Calculated properties

Task: estimate the LDA result for cubic Sr2TiGeO6 (space group #225).
Answer: hole conductivity effective mass (directional harmonic mean) 1.038 mₑ, Hill-averaged shear modulus GH 128.3 GPa, Young's modulus (Voigt–Reuss–Hill average) 318.6 GPa, elastic tensor component C11 369.2 GPa and elastic tensor component C12 123.8 GPa

Task: estimate the rVV10 result for orthorhombic Si3GeS4Se4 (space group #44) (remark: doubtful).
Answer: hole conductivity effective mass (directional harmonic mean) 1.059 mₑ

Task: estimate the r2SCAN result for tetragonal Pb4CdS5 (space group #87).
Answer: hole conductivity effective mass (directional harmonic mean) 0.356 mₑ

Task: estimate the r2SCAN result for SrCa4CdS6 (space group C2/m).
Answer: hole conductivity effective mass (directional harmonic mean) 0.618 mₑ

Task: estimate the GLLB-SC result for rhombohedral MgGeTe2 (space group #166).
Answer: hole conductivity effective mass (directional harmonic mean) 0.910 mₑ

Q: What does MGGAC give for Ca2Zn4S2TeSe3 (space group C2)?
A: The hole conductivity effective mass (directional harmonic mean) is 1.103 mₑ.

Task: estimate the HSE06 result for cubic Ra2TlTaO6 (space group #225) (remark: doubtful).
Answer: hole conductivity effective mass (directional harmonic mean) 0.691 mₑ

Q: What does PBEsol give for orthorhombic NaAg2Cl3 (space group #71) (remark: doubtful)?
A: The hole conductivity effective mass (directional harmonic mean) is 1.108 mₑ.

Task: estimate the PBEsol result for tetragonal Mg2AgAlS4 (space group #121).
Answer: hole conductivity effective mass (directional harmonic mean) 1.796 mₑ, Hill-averaged shear modulus GH 19.46 GPa, Young's modulus (Voigt–Reuss–Hill average) 53.04 GPa, elastic tensor component C11 81.38 GPa, elastic tensor component C12 58.10 GPa and elastic tensor component C13 56.58 GPa

Q: What does WC give for rhombohedral CsNa2LaCl6 (space group #146) (remark: doubtful)?
A: The hole conductivity effective mass (directional harmonic mean) is 2.972 mₑ.

Q: What does TM give for Ta3Mn3Ir3Al2Tl (space group Imm2) (remark: doubtful: the gap is so narrow that the bands may be inverted)?
A: The hole conductivity effective mass (directional harmonic mean) is 0.385 mₑ.

Task: estimate the r2SCAN result for SrPdF6 (space group Fm-3m) (remark: doubtful).
Answer: hole conductivity effective mass (directional harmonic mean) 5.850 mₑ

Task: estimate the r2SCAN+rVV10 result for orthorhombic ZnP2 (space group #33).
Answer: hole conductivity effective mass (directional harmonic mean) 0.403 mₑ
In the lab, ZnP2 (P21/c) shows a hole mass of 4.27 m_e (along a, exciton reflectivity and transmission spectra).

Q: What does HLE16 give for GaB2P3 (space group P3m1)?
A: The hole conductivity effective mass (directional harmonic mean) is 0.338 mₑ.

Q: What does r2SCAN give for orthorhombic BaSr2O3 (space group #71) (remark: doubtful)?
A: The hole conductivity effective mass (directional harmonic mean) is 0.958 mₑ.

Q: What does SCAN+rVV10 give for trigonal Na6OSe2 (space group #164) (remark: doubtful: the cell isn't fully relaxed)?
A: The hole conductivity effective mass (directional harmonic mean) is 0.764 mₑ.

Q: What does PBEsol give for FrRbLuInI6 (space group F-43m)?
A: The hole conductivity effective mass (directional harmonic mean) is 0.451 mₑ and the highest Gamma-point phonon wavenumber of the calculated cell is 128.8 cm^-1.

Q: What does r2SCAN give for Be2Cd3S3Te2 (space group R3m)?
A: The hole conductivity effective mass (directional harmonic mean) is 0.383 mₑ.

Task: estimate the PBEsol result for rhombohedral RbCs4AuP2 (space group #166).
Answer: hole conductivity effective mass (directional harmonic mean) 0.695 mₑ, Hill-averaged shear modulus GH 6.95 GPa, Young's modulus (Voigt–Reuss–Hill average) 18.47 GPa, elastic tensor component C11 31.19 GPa and elastic tensor component C12 16.51 GPa

Task: estimate the PBEsol result for Rb2Na2ZrS3Se (space group P1) (remark: doubtful).
Answer: hole conductivity effective mass (directional harmonic mean) 3.028 mₑ

Task: estimate the LDA result for monoclinic HgIn2PbCl4 (space group #12).
Answer: hole conductivity effective mass (directional harmonic mean) 0.398 mₑ

Q: What does r2SCAN+rVV10 give for trigonal Cd2Hg3Zn3S8 (space group #156)?
A: The hole conductivity effective mass (directional harmonic mean) is 0.349 mₑ.

Q: What does r2SCAN give for monoclinic MgAgGaSe3 (space group #8)?
A: The hole conductivity effective mass (directional harmonic mean) is 0.861 mₑ.

Task: estimate the r2SCAN result for Cd6SeS5 (space group P-62m) (remark: doubtful).
Answer: hole conductivity effective mass (directional harmonic mean) 0.492 mₑ